DFT results

* Ca3MgSnTe5 (R-3m): r2SCAN+rVV10 shear modulus 27 GPa, Young's modulus 68 GPa
* MnCo5Pt4 (C2): DFT (r2SCAN) magnetic moment 1.52 μB/atom
* orthorhombic Sc3SiS2 (Immm), (001) face: DFT (r2SCAN) (remark: on (001), N next to Sc, H to Sc and Si) barrier to splitting gaseous NH3 in r2SCAN 0.21 eV, barrier to splitting adsorbed NH3 in r2SCAN 1.16 eV, transition-state energy for splitting NH3 in r2SCAN 0.21 eV, energy of NH3's fragments side by side in r2SCAN -0.17 eV
* orthorhombic VNiP (Pnma): DFT (r2SCAN) formation energy -0.83 eV/atom
* tetragonal TaNi3: DFT (r2SCAN) volume 12.0 Å³/atom [observed: volume = 12.26 Å³/atom (diffraction)]
* Fe2Al (P-3m1): DFT (r2SCAN) density 6.24 g/cm³, cohesive energy 4.44 eV/atom, states at Fermi level 0.928 per eV per atom
* rhombohedral CdGa35Al3N39 (R3), point defect V_N^{×}, N-rich: DFT (r2SCAN) formation energy 0.35 eV
* trigonal Sc2Al4O9 (P-3c1): hybrid DFT (HSE06) calculated least direct gap 6.54 eV, density 3.99 g/cm³, energy above competing phases 75 meV/atom
* rhombohedral YSc(BO3)2 (R-3): G0W0 from r2SCAN calculated band gap by G0W0 8.03 eV
* tetragonal PrRuGe (P4/nmm): DFT (r2SCAN) formation energy -0.71 eV/atom
* Ca11Al14O32 (C2), (021) surface: DFT (r2SCAN) surface energy 1.21 J/m2
* monoclinic PdInTe4 (C2/c), orbitals: In Pd Te: r2SCAN+rVV10 share of In s in the states at a free layer's Fermi level 1 %, share of In p in the states at a free layer's Fermi level 2 %, share of Pd s in the states at a free layer's Fermi level 0.00 %, share of Pd d in the states at a free layer's Fermi level 3 %, share of Te s in the states at a free layer's Fermi level 1 %, share of Te p in the states at a free layer's Fermi level 91 %
* YSn2O3Cl (P4/nmm): hybrid DFT (HSE06) calculated band gap 1.43 eV
* orthorhombic ReFeB4 (Pmma): DFT-PBEsol volume 8.3 Å³/atom
* cubic KBaBi6 (Fm-3m): DFT (r2SCAN) volume 33.2 Å³/atom
* orthorhombic Al5As3S3 (Pna2_1): an optimally tuned hybrid (PBE-based) tuned share of exact exchange at short range 39.2 %, spread of the Wannier function that it's tuned on 1.99 Å²
* beta-Nb2C: DFT (r2SCAN) bulk modulus 251 GPa
* tetragonal BaPt12 (I4/mmm), (100) face: DFT (r2SCAN) surface energy 1.39 J/m2
* Ba2SnSe3F2 (Pnma): hybrid DFT (HSE06) calculated band gap 2.78 eV [observed: Ba2SnSe3F2 (orthorhombic): band gap = 2.49 eV]
* triclinic Mg11InSe8S4 (P1): HSEsol calculated band gap with spin-orbit coupling 1.27 eV, energy above competing phases 85 meV/atom
* triclinic CdTa2F12 (P-1): r2SCAN+rVV10 volume 14.1 Å³/atom
* tetragonal Cu2BeSiTe4 (I-4), (100) face: DFT (r2SCAN) surface energy 0.64 J/m2
* monoclinic RbAuSe3 (C2/c): r2SCAN+rVV10 volume 29.6 Å³/atom
* tetragonal AgZn2AlSe4 (I-42m): DFT (r2SCAN) binding energy of a hydrogen-like donor 24.5 meV, orbital radius of a hydrogen-like donor 31.9 Å, static permittivity that screens a point charge 9.2